First-principles data

Ir2Cu3Ni3 (P2/m, monoclinic) (1/1 SL) was studied in PET-OMat-S (machine-learned potential), where its formation enthalpy equals 0.1 eV/atom.
V6NiSi (Pm-3, cubic) (1/1 SL) was studied in GGA-PBEsol, where its formation enthalpy equals -0.3 eV/atom.
Nb2Mo2W2IrPt (P1, triclinic) (2/2 SL) was studied in SCAN (remark: doubtful: it includes the strain energy of another functional's geometry), where its formation enthalpy equals -0.2 eV/atom.
HfCrCN (P3m1, trigonal) was studied in GGA-PBEsol (remark: not the ground state), where its formation enthalpy equals -0.5 eV/atom.
Within GGA-PBE, BiRuO3 (R3c, rhombohedral) is found to have a formation enthalpy of -0.9 eV/atom.
Within PET-MAD-S 1.6 (machine-learned potential), ZrMoN2 (P-6m2) is found to have a formation enthalpy of -1.1 eV/atom.
Sc2AlGaN4 (P4/mmm, tetragonal) (1/1 SL) was studied in GGA-PBEsol, where its formation enthalpy equals -1.3 eV/atom.
Within MACE-MPA-0 (machine-learned potential), an ultrathin sheet of HfSeTe (remark: doubtful: it includes the strain energy of another functional's geometry) is found to have a formation enthalpy of -1.1 eV/atom.
Within DFT-LDA, TaWSe4 (P-6m2) (remark: doubtful: it includes the strain energy of another functional's geometry) is found to have a formation enthalpy of -0.7 eV/atom.
Within r²SCAN, Zr2Ti2NbWN6 (P3m1, trigonal) (1/1 SL) is found to have a formation enthalpy of -1.4 eV/atom.
Within PBE+D3(BJ), In2AlGaSb4 (R3m, rhombohedral) (1/1 SL) is found to have a formation enthalpy of -0.1 eV/atom.
MnCoAs2P2 (P2/m, monoclinic) (1/1 SL) was studied in SevenNet-0 (machine-learned potential), where its formation enthalpy equals -0.4 eV/atom.
H2CaCdO2Cl2 (P3m1, trigonal) (2/2 SL) was studied in GGA-PBEsol (remark: doubtful: it includes the strain energy of another functional's geometry), where its formation enthalpy equals -1.7 eV/atom.
Within GGA-PBE, an ultrathin sheet of PtSeTe (remark: doubtful: it includes the strain energy of another functional's geometry) is found to have a formation enthalpy of -0.4 eV/atom.
NaLiTe (P4/nmm, tetragonal) was studied in MACE-MPA-0+D3(BJ) (machine-learned potential), where its formation enthalpy equals -1.0 eV/atom.
HfTiGe2Si2 (F222, orthorhombic) (1/1 SL) was studied in GGA-PBE, where its formation enthalpy equals -0.4 eV/atom.
ordered In0.5Ga0.5Sb (P3m1, trigonal) (4/4 SL) was studied in AM05 (remark: doubtful: it includes the strain energy of another functional's geometry), where its formation enthalpy equals -0.1 eV/atom.
NaLiTeSe (P3m1) (2 + 2 superlattice) was studied in PBE+D3(BJ) (remark: doubtful: it includes the strain energy of another functional's geometry), where its formation enthalpy equals -0.7 eV/atom.
Within revTPSS, RuFe2 (Fmmm, orthorhombic) (remark: doubtful: it includes the strain energy of another functional's geometry) is found to have a formation enthalpy of 0.2 eV/atom.
SrNaInHg (P4/mmm, tetragonal) (2/2 SL) was studied in PET-OMat-S (machine-learned potential), where its formation enthalpy equals -0.3 eV/atom.
NiPdAgSn (P4/mmm, tetragonal) (2/2 SL) was studied in GGA-PBEsol, where its formation enthalpy equals -0.3 eV/atom.
Within DFT-LDA, Ti6BSi2 (P-62m, hexagonal) (remark: doubtful: it includes the strain energy of another functional's geometry) is found to have a formation enthalpy of -0.7 eV/atom.
ordered Ba0.5Sr0.5F2 (P4/mmm, tetragonal) (1/1 SL) was studied in PET-MAD-S 1.6+D3(BJ) (machine-learned potential), where its formation enthalpy equals -4.3 eV/atom.
Within GGA-PBE, Al2Ga2P3As (Amm2, orthorhombic) (1/1 SL) is found to have a formation enthalpy of -0.5 eV/atom.
Within RPBE, MnCrRhCo (P4/mmm, tetragonal) (2/2 SL) (remark: doubtful: it includes the strain energy of another functional's geometry) is found to have a formation enthalpy of 0.0 eV/atom.
In the lab, Cu2NiSn (alloy, Fm-3m) shows a formation enthalpy of -56.39 kJ/mol (298 K, tin solution drop calorimetry). Within DFT-LDA, Cu2NiSn (Cmcm) is found to have a formation enthalpy of 0.0 eV/atom.
Within PBE+D3, LiGaS2 (P-3m1, trigonal) is found to have a formation enthalpy of -1.0 eV/atom.
NbSb2 (C2/m, monoclinic) was studied in r2SCAN+rVV10 (remark: doubtful: it includes the strain energy of another functional's geometry), where its formation enthalpy equals -0.3 eV/atom.
TiAlW4 (Cmmm, orthorhombic) (1/1 SL) was studied in r2SCAN+rVV10 (remark: doubtful: it includes the strain energy of another functional's geometry), where its formation enthalpy equals 0.0 eV/atom.
Within PET-MAD-S 1.6 (machine-learned potential), WB4 (Immm, orthorhombic) is found to have a formation enthalpy of -0.2 eV/atom.
Within GGA-PBEsol, PdNiSi2 (Pmn21) is found to have a formation enthalpy of -0.6 eV/atom.
NaInI4 (P3m1, trigonal) was studied in PBE+D3(BJ), where its formation enthalpy equals -0.9 eV/atom.